Calculated properties

Within DFT (r2SCAN), Cs2CaO4 (space group I41/amd) is found to have a net magnetic moment μ of 0.0 Bohr magnetons per atom.
Within DFT (r2SCAN), LiRb2AsO4 (space group Cmc21) is found to have an electronic dielectric permittivity εel (r2SCAN meta-GGA) of 2.56.
Fe9Ti7Si2 (space group R-3m) was studied in DFT (r2SCAN), where its net magnetic moment μ equals 0.6 Bohr magnetons per atom.
Within DFT (r2SCAN), Cs2HgO2 (space group I4/mmm) is found to have a volume of 28 Å^3/atom. Measurements on it find a volume of 27.46 Å³/atom (diffraction).
Within r2SCAN+rVV10, MnZnNCl (space group P3m1) is found to have an E_form of -0.7 eV per atom.
Within DFT (r2SCAN), Ba3Ge15Si8 (space group P42/mmc) is found to have a volume of 23 Å^3/atom.
LiMgAlF6 (space group P-31c) was studied in DFT (r2SCAN), where its net magnetic moment μ equals 0.0 Bohr magnetons per atom.
Within DFT (r2SCAN), Rh3GdC (space group Pm-3m) is found to have an E_form of -0.5 eV per atom.
Within DFT (r2SCAN), Ir2ThGe2 (space group I4/mmm) is found to have a bulk modulus of 181 GPa.
LaYCu2Ge2 (space group P-3m1) (element: H) was studied in DFT (r2SCAN), where its average H binding energy at interstitial sites equals 0.32 eV per atom, its volume increase of the H-filled structure relative to the unfilled host equals 2.4 %, its incorporated H content x (atoms/f.u.) equals 2, its energy above competing phases after full H insertion equals 26 meV per atom and its magnitude of the volume change per added H atom equals 1.4 Å³.
Within PET-OMat, harmonic (on a structure that the potential relaxed and DFT didn't), ThMnPO (space group P4/nmm) is found to have a lowest zone-center optical phonon frequency (MLIP, imaginary shown as negative) of 89 cm-1, a ML-potential frequency of the top Gamma-point phonon excluding the LO shift of 480 cm-1, a minimum phonon frequency over cell-doubling q-points with a machine-learned interatomic potential (negative values denote imaginary frequencies) of 46 cm-1, a largest imaginary phonon frequency from a machine-learning potential (given as negative, 0 if none) of 0 cm-1, a maximum phonon frequency (machine-learning potential) of 532 cm-1 and an average phonon frequency from a machine-learning interatomic potential of 252 cm-1.
Ta4Hf2B13 (space group Cmmm) (spin polarisation off) was studied in DFT (r2SCAN), where its E_form equals -0.7 eV per atom.
Within DFT (r2SCAN), MnLaPO (space group P4/nmm) is found to have a computed energy band gap of 1.0 eV. Measurements on it find a band gap of 1.0 eV (295 K, infrared transmission).
Ba5Sb3Cl (space group P63/mcm) was studied in DFT-PBE, where its volume equals 39 Å^3/atom.
Within r2SCAN+U, LiFe4AlO8 (space group C2/m) is found to have an E_form of -2.1 eV per atom.
Within r2SCAN+U, Na2LiNi3O6 (space group P-1) is found to have a highest magnetic moment on any atom of 1.00 Bohr magnetons, a magnetization of 0.00 T and an E(lowest non-FM order) − E(FM) of -3 meV per magnetic atom.
Within DFT (r2SCAN), gamma-MnO2H (space group P21/c) (transition: Néel) is found to have an energy of the spin-disordered state relative to the magnetically ordered state of 12 meV per spin, a fraction of the local moment magnitude retained in the spin-disordered state of 100 % and a pressure difference Δp (magnetically disordered minus ordered) of 0.3 GPa.
Within DFT (r2SCAN), LaMgAlTe4 (space group I222) is found to have an E_form of -1.1 eV per atom.
Ba3La2Al2O11 (space group I4/mmm) was studied in DFT (r2SCAN), where its volume equals 14 Å^3/atom.
CuCoTe2O6 (space group P21/c) was studied in DFT (r2SCAN), where its volume equals 12 Å^3/atom.
W3Cr3B2C (space group P-62m) was studied in DFT-PBE, where its volume equals 11 Å^3/atom.
Within DFT (r2SCAN), FeSi (space group I-4m2) is found to have an E_form of 0.2 eV per atom. Experiment gives FeSi (P213) a formation enthalpy of -78.5 kJ/mol (298 K).
Within DFT (r2SCAN), BeCN2 (space group Pmc21) is found to have an E_form of -0.4 eV per atom.
Ga3CuMn4 (space group I4/mmm) was studied in DFT (r2SCAN) (remark: the magnetic order is undecided), where its highest magnetic moment on any atom equals 3.70 Bohr magnetons, its magnetization equals 0.00 T, its spin polarization ratio at the Fermi energy (absolute value) equals 0.0 % and its E(lowest non-FM order) − E(FM) equals -1 meV per magnetic atom.
GaNaCs2F6 (space group Fm-3m) was studied in DFT-PBEsol, where its volume equals 16 Å^3/atom.
NbHf3Te2 (space group P4mm) was studied in r2SCAN+D4, harmonic, where its frequency of the lowest-lying optic mode at the Brillouin-zone centre (r²SCAN, imaginary taken as negative) equals 41 cm-1, its highest Γ-point phonon frequency without LO-TO splitting (r2SCAN) equals 187 cm-1, its lowest phonon frequency at cell-doubling wave vectors from r2SCAN (negative values denote imaginary modes) equals -56 cm-1, its softest unstable phonon frequency calculated with the r2SCAN functional (negative, or 0 if there is none) equals -56 cm-1 and its ω_max (r2SCAN) equals 187 cm-1.
Within r2SCAN+U, CoO (space group P42/mmc) is found to have a net magnetic moment μ of 0.0 Bohr magnetons per atom.
ScLaSrO4 (space group Aem2) was studied in DFT-PBE, where its net magnetic moment μ equals 0.0 Bohr magnetons per atom.
SnF2 (space group P41212) was studied in DFT-PBE, where its calculated density equals 4.33 g/cm3, its decomposition energy ΔEd (compound minus competing phases) equals -51 meV per atom and its E_coh equals 4.10 eV per atom. As measured, SnF2 (C2/c) has a cohesive energy of 3.81 eV per atom (heats of formation). As measured, SnF2 (monoclinic, C2/c) has a density of 4.85 g/cm³.
Within r2SCAN+rVV10, FeMnRbS3 (space group C2/m) is found to have a computed minimum vertical gap between the valence and conduction bands of 1.37 eV.
DyCuGe (space group P63mc) was studied in DFT-PBE (remark: 4f moments left out), where its net magnetic moment μ equals 0.0 Bohr magnetons per atom.
Fe2NiLi3F12 (space group I41md) was studied in r2SCAN+U, where its highest magnetic moment on any atom equals 4.04 Bohr magnetons, its magnetization equals 0.06 T and its E(lowest non-FM order) − E(FM) equals -29.7 meV per magnetic atom.